DFT results

When monoclinic Cs2CoSeSF (No. 8) (+2% uniaxial deformation along [11-20]) is calculated with r²SCAN (remark: doubtful), the electron effective mass m* is 0.94 mₑ. We ran evGW0@r2SCAN on rhombohedral Sr4N2HCl (No. 166) and found that its computed smallest direct gap is 2.995 eV. When monoclinic C10H8BrAs3O2 (No. 11) is calculated with HSE06+D3(BJ), the electron effective mass m* is 3.09 mₑ. When orthorhombic TiRh6Al5 (No. 65) is calculated with r²SCAN, the volume per atom is 13 Å^3/atom. We ran GGA-PBEsol on cubic CaSrCrSnO6 (No. 216) and found that its magnetic moment is 0.2 μB per atom. We ran vdW-DF2 on C2H4N2S2 (P21/c) (at 1 GPa) and found that its volume per atom is 12 Å^3/atom. When WN (Pnma) is calculated with CHGNet 0.3.0 (machine-learned potential), the bulk modulus B0 is 320 GPa. Measurements on WN (P-6m2) find a bulk modulus of 383 GPa. We ran GGA-PBEsol on Rh4Ni3PtGe4 (P-43m) (at 6 GPa) and found that its mean density of states in a window of roughly ±0.4 eV centred on EF is 0.439 states/eV per atom. When tetragonal CaPt2ZnSn (No. 129) is calculated with HSE, the heat of formation is -0.8 eV/atom. We ran rev-vdW-DF2 on trigonal IrTeBr (No. 156) and found that its orientationally averaged effective hole mass (harmonic average) is 0.767 mₑ, its Voigt–Reuss–Hill shear modulus is 18.72 GPa, its polycrystalline Young's modulus (Hill) is 47.64 GPa, its c11 is 111.5 GPa and its c12 is 37.93 GPa. We ran r²SCAN on hexagonal MoGe2 (No. 180) (+1.5% isotropic strain within the (0001) plane) and found that its out-of-plane strain ε⊥ for the (0001) orientation is -0.886 %. We ran GGA-PBEsol on HfZrNi2Au (Cmmm) (+2% biaxial strain in the (001) plane, other dimensions held) (remark: doubtful) and found that its mean density of states in a window of roughly ±0.2 eV centred on EF is 0.616 states/eV per atom. We ran PBE0 on monoclinic Ba2AlGeP (No. 11) (same cell size and shape as Ba2AlSnP) and found that its computed band gap is 1.5 eV. When tetragonal CrB (No. 141) (at 10 GPa) is calculated with HSE, the mean density of states in a window of roughly ±0.2 eV centred on EF is 0.307 states/eV per atom. We ran r²SCAN on monoclinic Ir3AgCu4 (No. 8) (+0.5% isotropic strain within the (001) plane) and found that its largest Cu–ligand distance in the first coordination shell is 2.812 Å and its out-of-plane strain ε⊥ for the (001) orientation is -0.583 %. When InGa3Al4N2P6 (Cm) (+3.6% shear strain between [100] and [010]) is calculated with r²SCAN, the strain-induced change in total energy is 3.012 meV/atom and the shear stress is 1.425 GPa. When monoclinic RbSeO2F (No. 11) is calculated with r²SCAN, the volume per atom is 20 Å^3/atom. When tetragonal Pt2CuAl (No. 123) is calculated with TM, the heat of formation is -0.7 eV/atom. We ran WC on rock-salt HfN (Fm-3m) (-1.2% uniaxial strain along [111]) and found that its mean density of states in a window of roughly ±0.2 eV centred on EF is 0.301 states/eV per atom, its average Fermi velocity is 10.81 10⁵ m/s, its strain-induced change in total energy is 1.717 meV/atom and its applied uniaxial stress (σ > 0 for tension) is -3.999 GPa. When trigonal Zr4S4Se3Te (No. 156) is calculated with rev-vdW-DF2, the volume per atom is 24 Å^3/atom. We ran PET-MAD-S 1.6 (machine-learned potential) on tetragonal SnGeP2 (No. 122) (remark: without LO-TO splitting) and found that its ω_max(Γ) is 351 1/cm. We ran r2SCAN+rVV10 on trigonal TiSn2Pt2Se10 (No. 156) (-1.2% uniaxial deformation along [1-100]) and found that its strain-induced change in total energy is 1.107 meV/atom and its applied uniaxial stress (σ > 0 for tension) is -1.293 GPa. When rhombohedral Hf3In2 (No. 166) (at 2 GPa) is calculated with WC, the mean density of states in a window of roughly ±0.2 eV centred on EF is 0.967 states/eV per atom. When V5Se2S2 (C2/m) (+3.6% biaxial strain in the (001) plane) is calculated with r²SCAN, the largest S–ligand distance in the first coordination shell is 2.528 Å and the out-of-plane strain ε⊥ for the (001) orientation is -2.217 %. When cubic Ta5Nb3 (No. 229) is calculated with DFT-LDA (remark: doubtful), the mean density of states in a window of roughly ±0.2 eV centred on EF is 1.483 states/eV per atom. We ran r²SCAN on triclinic Zn3Cd3S5Se (No. 1) and found that its computed band gap is 1.9 eV. We ran SevenNet-l3i5 (machine-learned potential) on tetragonal CaPbSn2O6 (No. 123) and found that its structural energy difference relative to the Pmm2 form is 25.39 meV/atom. When trigonal PoAsBr (No. 156) is calculated with rev-vdW-DF2, the heat of formation is -0.3 eV/atom. When rhombohedral Zn3HgS2Se2 (No. 160) is calculated with r²SCAN, the heat of formation is -0.7 eV/atom. We ran PET-OMat-S (machine-learned potential) on rhombohedral Sc2Ru3Co (No. 166) (-1% uniaxial deformation along [0001]) and found that its strain-induced change in total energy is 1.081 meV/atom and its applied uniaxial stress (σ > 0 for tension) is -2.206 GPa. We ran GGA-PBEsol on tetragonal Hg3Zn2S5 (No. 119) (remark: doubtful: the gap is so narrow that the bands may be inverted) and found that its electron effective mass m* is 0.04 mₑ. We ran evGW0@PBEsol on tetragonal BaWO4 (No. 141) and found that its computed band gap is 7.4 eV.